compound, symmetry, case, experiment, theory, result
HfSn3Se8, Pm-3m, at 2 GPa, -, GGA-PBEsol, DOS near E_F (about ±0.4 eV) 0.707 states/eV per atom
MoN2W, Pmm2, [001]–[100] shear strain: +1.5%, -, r²SCAN, DOS near E_F (about ±0.2 eV) 0.506 states/eV per atom
CoCu7, Pmmm, at the lattice parameters of Fe7Co, -, GGA-PBE, DOS near E_F (about ±0.2 eV) 0.544 states/eV per atom; spin polarization ratio near the Fermi energy -39.95 %; largest atomic spin magnetic moment 1.372 Bohr magnetons
rock-salt CHf, Fm-3m, -, "Poisson's ratio 0.166 (polycrystal, 95% dense, 298 K), Debye temperature 553 K (from elastic constants, per gram-atom basis, average or preferred value)", LDA, VRH Poisson's ratio 0.204; longitudinal sound velocity v_l (polycrystalline) 6.350 km s⁻¹; transverse sound velocity v_t of the polycrystalline aggregate 3.871 km s⁻¹; θ_D^el 555.9 K